Calculated properties

Formula	Space group	Case	Functional	Remark	Result	experiment
RuPt2Ni3Si3	Amm2	-	DFT-PBE	-	electronic DOS in a window of about ±0.2 eV centered on the Fermi energy 0.458 states/eV per atom	-
BaAg₂SnS₄	I222	+0.5% equibiaxial strain in (001)	DFT (r2SCAN)	-	first-shell S bond distance (max.) 2.464 Å	-
BiSbSeTe₂	-	2D sheet, uniaxially strained in-plane by +3.2%, normal to a shortest lattice vector, remaining dimensions unchanged	DFT-PBE	-	reciprocal of the direction-averaged inverse hole effective mass 0.528 m_0; energy relative to the unstrained structure 6.039 meV/atom; σ2D (uniaxial, tensile positive) 1.883 N/m	-
CdCr₂Se₄ (cadmium selenochromite)	Fd-3m	at the lattice parameters of CuCr₂Se₄	DFT-PBE	-	mean NN distance 2.467 Å; average distance from the Cd site to its 4 nearest neighbors 2.508 Å	-
MoSb	Pm-3m	-	vdW-DF-cx	-	mean atomic volume 17.9 Å^3/atom	-
LiInI₄ (lithium tetraiodoindate)	R-3m	-	optB88-vdW	-	mean atomic volume 34.8 Å^3/atom	LiInI4 (P21/c): volume = 40.04 Å³/atom (diffraction)
ZrSSe	-	2D sheet	hybrid DFT (HSE06)	doubtful	valence band maximum below the vacuum level 6.21 eV	-
CuO (copper(II) oxide)	P4₂/mmc	ε_[001] = +2.4%, uniaxial	DFT-PBE	-	average strain perpendicular to the loading direction -1.029 %	-
arsenopyrite-type cobalt diantimonide	-	ε_[100] = +2.4%, uniaxial	SevenNet-0 (machine-learned potential)	-	energy relative to the unstrained structure 2.678 meV/atom; stress along the uniaxial loading direction (positive for tension) 1.717 GPa	-
SnGe₄Pb	C2	-	revPBE	-	mean atomic volume 25.6 Å^3/atom	-
Cu3Au-type Ag₃Au	-	at the lattice parameters of Ag₃In	DFT (LDA)	-	mean NN distance 2.892 Å; average distance from the Au site to its 12 nearest neighbors 2.892 Å	-
GeSc₄Te₇	P-3m1	-	rev-vdW-DF2	-	CBM effective mass 0.61 m_0	-
Ga2TeSe	R3m	-	PBE+D3(BJ)	without LO-TO splitting	maximum zone-center phonon frequency (no LO-TO splitting) 288 cm^-1	-
beta-tridymite SiO2	P63/mmc	-	revPBE+D3(BJ)	-	CBM effective mass 3.76 m_0	SiO2 (amorphous): electron mass = 0.5 m_e (film, tunnelling effective mass, thermally grown thin oxide, Fowler-Nordheim tunnelling)
PtGe₃Se₃Te	P4/mmm	ε_[110] = -2%, uniaxial	DFT (LDA)	doubtful	electronic DOS in a window of about ±0.2 eV centered on the Fermi energy 0.256 states/eV per atom	-
SiSn	P-3m1	-	DFT (LDA)	-	bulk modulus 58 GPa	-
W₃MoTe₈	P-6m2	-	r2SCAN+rVV10	-	ΔHf -0.14 eV per atom	-
hawleyite (cadmium(II) sulfide)	-	-	DFT (LDA)	-	bulk modulus 69 GPa	CdS (hexagonal, P63mc): bulk modulus = 59 GPa (293 K, polycrystal average from single-crystal data)
H₄CoO₂Cl₂	C2/m	-	DFT (r2SCAN)	-	length of lattice vector b 8.380 Å; density 2.554 g cm⁻³; mean NN distance 1.359 Å; conventional-cell β 99.10 °	a = 7.315, b = 8.544, c = 3.581 Å (electron diffraction, on the paper's own axes), density = 2.477 g/cm³ (298 K, specific gravity 25/25 C)
VWO₅	I4mm	-	vdW-DF	-	calculated electronic band gap 0.00 eV	-
TiTaNb₅N₇	I4mm	shear strain of +1.2% between the [001] and [100] directions	PET-OMat-S (machine-learned potential)	-	energy relative to the unstrained structure 0.365 meV/atom; stress in shear 0.822 GPa	-
Fe2Pt3PdNi2	Pmm2	-1.6% uniaxial strain along [001]	DFT-PBEsol	-	magnetization M 1.13 μ_B/atom	-
mullite-type Bi₂Al₄O₉	-	shear strain of +4.5% between the [001] and [010] directions	DFT-PBEsol	-	mean NN distance 1.855 Å; shortest O nearest-neighbour distance 1.747 Å; first-shell O bond distance (max.) 2.168 Å	-
HgZn₃S₂Se₂	Cm	-	HSE06@PBE	-	calculated electronic band gap 1.40 eV	-